compound & symmetry & case & measured & method & remark & result \\
\hline
InAlN2 & P3m1 & at 3 GPa & - & DFT (PBEsol) & - & min. optical phonon freq. at Γ (imag. as negative) 140.3 1/cm \\
tetragonal PbTiO3 & P4mm & - & formation enthalpy = -1198.7 kJ/mol (macedonite, 298.15 K) & DFT (PBE) & doubtful: it relaxed to a cell whose proportions differ from the given one's by over 8% & ΔH_f -2.30 eV/atom \\
WMoO₆ & P4mm & under biaxial strain of -1.6% in the (001) plane & - & DFT-LDA & doubtful: the gap is so narrow that the bands may be crossed or inverted & calculated electronic band gap 0.13 eV \\
CsP₄F₁₃ & I4̄ & -2.25% strain applied along the [001] axis & - & DFT (PBE) & - & strain energy 0.424 meV per atom; applied uniaxial stress (σ > 0 for tension) -0.161 GPa \\
Mg2TiSiO6 & R3 & at 9 GPa & - & DFT (PBE) & - & min. optical phonon freq. at Γ (imag. as negative) 250.2 1/cm; ⟨ε_∞⟩ 4.028; static refractive index n(0) averaged over directions 2.007; birefringence (n_e − n_o) -0.196 \\
calcium difluoride & Fm3̄m & under biaxial strain of -0.5% in the (001) plane & unstrained CaF2 (Fm-3m): band gap = 11.8 eV & HSE06@PBE & - & calculated electronic band gap 9.23 eV \\
tr3-calcium disilicide & - & - & band gap = 0 eV (3-layer polytype, metallic, no gap) & DFT (PBE) & - & calculated electronic band gap 0.00 eV \\
MgCdSSe & P3m1 & under biaxial strain of -1.2% in the (101̄0) plane & - & PBEsol+D3(BJ) & - & calculated electronic band gap 1.25 eV \\
Sr₂ZrSnO₆ & P4mm & - & - & DFT (PBE) & - & crystal density 5.627 g/cm3; average nearest-neighbour interatomic distance 2.221 Å; cell length a 4.151 Å; cell parameter along the c axis 8.239 Å; average distance from the Sn site to its 6 nearest neighbors 2.063 Å \\
SnSi₅Ge₆ & P3m1 & - & - & GFN1-xTB (tight binding) & - & compression modulus 72 GPa \\
caesium hydrogen sulfate & P2₁/c & - & - & DFT (PBEsol) & - & calculated electronic band gap 5.66 eV \\
KGe₃P₃ & Pmc2₁ & under biaxial strain of -1.2% in the (001) plane & - & BLYP+D3 & - & average volume per atom 26.1 Å^3/atom \\
CrVO₃ & R3c & - & - & LAK & doubtful: it includes the strain energy of another functional's geometry & ΔH_f -2.63 eV/atom \\
TiGeO4 & Cmmm & on the lattice of HfGeO4 & - & DFT (PBE) & - & calculated electronic band gap 0.81 eV \\
InAlSn2O6 & R3 & - & - & DFT (PBEsol) & - & crystal density 6.402 g/cm3; average nearest-neighbour interatomic distance 2.008 Å; cell length a 5.441 Å; cell parameter along the c axis 14.42 Å; average distance from the In site to its 3 nearest neighbors 2.142 Å \\
GeSi₃ & Imm2 & under biaxial strain of +1.5% in the (010) plane & - & SevenNet-0 (machine-learned potential) & - & min. optical phonon freq. at Γ (imag. as negative) 93.20 1/cm \\